Calculations on Tl2HfF6 (P-3m1, no. 164) with DFT (r2SCAN) (remark: without LO-TO splitting) yield a highest optical phonon frequency at Γ of 582 1/cm. Calculations on Li2Se (Pnma) with DFT (r2SCAN) yield a volume of 16.8 Å3/atom. In the lab, Li2Se (Fm-3m) shows a volume of 18.05 Å³/atom (diffraction). With DFT (r2SCAN), we obtain for calcium squarate (C2/m, no. 12) a magnetic moment per atom of 0.00 μB per atom. Calculations on zinc indium telluride (P-42m, no. 111) with r²SCAN+rVV10 yield a calculated VBM–CBM gap of 1.18 eV. Experimentally, ZnIn2Te4 (I-4) has a band gap of 1.4 eV (roughly, a direct gap, at an unstated temperature, by optical absorption). Calculations on Y2ON (I41/amd, no. 141) with anisotropic Eliashberg theory in PBEsol yield a Tc obtained by solving the anisotropic Eliashberg equations of 0.5 K. Calculations on Th4Ge3 (I-43d, no. 220) with PBEsol, Reuss's bound at 300 K yield a PBEsol Reuss bulk modulus KR at 300 K of 85.7 GPa. With DFT (r2SCAN), we obtain for gallium antimonate (I41md, no. 109) a maximum eigenvalue of the hole effective-mass tensor of 2.07 m_e, a vertical energy spacing from the valence band edge to the next band below of 0.63 eV, a smallest splitting between the lowest and next conduction bands near the conduction band minimum of 3.22 eV, a minimum splitting between the top two valence bands near the VBM of 0.53 eV, a splitting between the spin-up and spin-down conduction band minima of 0.00 eV and a depth of the highest opposite-spin valence state below the valence band maximum of 0.00 eV. Calculations on CaCu4P2 (P42/mnm) with PBEsol, quasi-harmonic to first order yield a mean linear CTE (300–1000 K, PBEsol) of 16.4 10⁻⁶/K, a direction-averaged linear CTE at 300 K from PBEsol of 15.5 10⁻⁶/K, a thermodynamic Gruneisen parameter γth from PBEsol at T = 300 K of 1.99 and a (∂P/∂T)_V at 300 K from PBEsol of 5.52 MPa/K. With DFT (r2SCAN), we obtain for LiRhIn2 (Fm-3m, no. 225) a hyperbolic window width ΔE of 0.00 eV, a C*ab of 5, a CIELAB L* of 70, a CIELAB red–green component of 3, a colour coordinate b* of -4 and a minimum ħω_p over polarizations of 7.14 eV. Calculations on delafossite CuCoO2 (temperature: 300, grain: 20) with DFT (r2SCAN) yield a r2SCAN Boltzmann-transport lattice thermal conductivity κl along the best-conducting direction at 300 K of 110.12 W/m·K, a smallest principal value of the lattice thermal conductivity tensor at 300 K from the Boltzmann transport equation with r²SCAN of 109.27 W/m·K, a lattice thermal conductivity anisotropy ratio κ_max/κ_min at 300 K (BTE, r2SCAN) of 1.01, a Tr(κL)/3 of the isotopically pure material at 300 K (BTE, r2SCAN functional) of 112.21 W/m·K, a mean fractional phonon linewidth at T = 300 K from r²SCAN Boltzmann transport calculations of 1.2 % and an off-diagonal share of the lattice thermal conductivity at 300 K from r2SCAN Boltzmann transport of 0.0 %. With DFT (r2SCAN), we obtain for rock-salt thorium mononitride (Fm-3m, no. 225) a phonon-limited resistivity at 300 K along the most conductive direction (r2SCAN) of 21.23 uOhm cm, a r2SCAN electrical resistivity anisotropy ratio (max/min) of 1, a phonon-limited resistivity at 77 K from the Ziman formula (r2SCAN) of 2.64 uOhm cm, a phonon-limited (1/ρ)(dρ/dT) at T = 300 K from r2SCAN of 0.39 % per K, a Drude relaxation time at 300 K (r2SCAN) of 5.2 fs and a ħω_p (r²SCAN) of 6.67 eV. With DFT (r2SCAN), we obtain for CaNb2O3(PO4)2 (C2/c, no. 15) a volume of 13.2 Å3/atom. Calculations on CsZnBO3 (P213) with hybrid DFT (HSE06) yield a formation energy per atom of -2.02 eV atom⁻¹. With r²SCAN with spin-orbit coupling, we obtain for Sr2BeN2 (I4/mmm, no. 139) (temperature: 300, doping: 20) an n-type conductivity mass at 300 K and a doping level of 10²⁰ cm⁻³ of 0.38 m_e, a maximum n-type power factor at 300 K (τ = 10 fs) of 2.4 μW/(cm K²), an n-type PF_max (best axis, 300 K, τ = 10 fs) of 3.4 μW/(cm K²), a conductivity effective mass at a hole concentration of 10²⁰ cm⁻³ and 300 K of 1.13 m_e, a p-type PF_max (300 K, τ = 10 fs) of 15.3 μW/(cm K²) and a doping-optimized p-type power factor along the most favorable axis at 300 K for a 10 fs scattering time of 23.2 μW/(cm K²). With hybrid DFT (HSE06), we obtain for bismuth sulfide bromide (Pnma, no. 62) a calculated VBM–CBM gap of 2.65 eV. As measured, it has a band gap of 1.95 eV (experimental value quoted from Springer Materials). With r²SCAN+U, we obtain for LCO (R3m, no. 160) a formation energy per atom of -1.64 eV atom⁻¹. Experimentally, LiCoO2 (R-3m) has a formation enthalpy of -679.6 kJ/mol (powder, 300 K).